Simulation summary

PET-MAD-S 1.6 (machine-learned potential) run on rock-salt SbSc finished: formation energy = -1.13 eV/atom [observed: formation enthalpy -224 kJ/mol, or -1.161 eV/atom (298 K, direct synthesis calorimetry)]
PBEsol run on BiBr6Sb, nanosheet finished: ionization potential = 6.74 eV
PBE run on Ir2O8RuTi (Pmmm, No. 47) finished: cell length a = 3.118 Å, cell length b = 6.446 Å, length of lattice vector c = 6.450 Å
PBE+D3(BJ) run on Cd2Cl6Mg (P-31m, No. 162) finished: mean atomic volume = 24.1 Å³ per atom
PBEsol run on IMg6Te7Zn2 (Cm, No. 8), two dopants in close proximity finished: shortest I–I distance = 6.118 Å
MACE-MPA-0+D3(BJ) (machine-learned potential) run on Bi5SbSe6 (P3m1), Pb substituting for Bi (site 3 of 5), 1 in 15 finished: substitution energy = -0.21 eV
PBEsol run on MoSTe, neutral antisite Te on the S sublattice (Te_{S}) in a sheet, supercell of 36 atoms (remark: doubtful) finished: ionization potential = 4.58 eV
RPBE run on HfO8Zr3 (I-42m, No. 121) finished: theoretical maximum gap around the Fermi energy = 4.213 eV, theoretical E_gap (HOMO-LUMO) = 4.213 eV
r2SCAN+D3(BJ) run on BiSb3Te6 (P1, No. 1), Te-site Cl (Cl_{Te}) (site 3 of 6), sublattice concentration 1/18 finished: cell length a = 4.311 Å, cell length b = 7.504 Å, length of lattice vector c = 10.61 Å, average nearest-neighbor distance at the 6-coordinate dopant site = 3.217 Å, relative change in volume per atom = -0.427 %
PBE run on NiAs-type NiS(11-20) slab, d_slab = 3.4 Å finished: work function Φ = 4.90 eV
LDA run on As2MgP4Zn2 (P-42m, No. 111) (remark: doubtful: the cell and its end members may not have kept one structure) finished: enthalpy of mixing ΔH_mix from the P-43m end members Mg3As2P4 and Zn3As2P4 = 0.494 meV/atom
PBE run on C3Hf2Ti (P-3m1, No. 164), neutral Ti vacancy defect (v_{Ti}), supercell of 24 atoms finished: average DOS within approximately ±0.4 eV of the Fermi level = 0.291 states/eV per atom
r²SCAN run on As2MgSn(11-20) slab (R3m, No. 160), d_slab = 8.6 Å finished: E_vac − E_CBM = 4.52 eV
PBE run on SrAl2Si2 (P-3m1), (10-11) surface, 6.5 Å film finished: E_vac − E_CBM = 4.02 eV
WC run on Ge5C (P-1) finished: average DOS within approximately ±0.4 eV of the Fermi level = 0.100 states/eV per atom
MACE-MPA-0 (machine-learned potential) run on C2GeO6 (C222, No. 21) finished: formation energy = -1.07 eV/atom
PBE run on AsClCuGa(010) slab (Cc, No. 9), d_slab = 11.8 Å finished: ionization potential = 4.76 eV
LAK run on BaSrTi2O6 (P4mm), neutral Ba vacancy, 40-atom cell finished: theoretical maximum gap around the Fermi energy = 2.304 eV, theoretical E_gap (HOMO-LUMO) = 0.000 eV [observed: Ba0.5Sr0.5TiO3 (alloy, Pm-3m): optical gap 3.96 eV (film)]
PBE run on hexagonal close-packed Ir(10-10) slab, d_slab = 7.1 Å finished: theoretical bandgap = 0.00 eV [observed: bulk Ir (phase not stated): band gap 0 eV (metallic, no gap)]
PBEsol run on BaPtSi3(100) slab (I4mm, No. 107), d_slab = 6.6 Å finished: mean NN distance = 2.601 Å, slab thickness d between the centres of the outermost atoms = 4.682 Å, shortest nearest-neighbor distance = 2.375 Å
PBEsol run on AlPt(110) slab (P4/mmm, No. 123), d_slab = 9.1 Å finished: average DOS within approximately ±0.2 eV of the Fermi level = 0.321 states/eV per atom
PBEsol run on MgZn5S4Te2 (P3m1), N substituting for S (site 1 of 4), 8.33% N finished: cell length a = 3.898 Å, length of lattice vector c = 19.95 Å, average nearest-neighbor distance at the 4-coordinate dopant site = 1.967 Å, relative change in volume per atom = -3.075 %
LDA run on As2Br2SSe (P21/m, No. 11) (remark: doubtful) finished: hole effective mass mh* harmonically averaged over directions = 1.971 m_0
PBEsol run on GeSn3O8 (P2/m) finished: theoretical maximum gap around the Fermi energy = 0.908 eV, theoretical E_gap (HOMO-LUMO) = 0.908 eV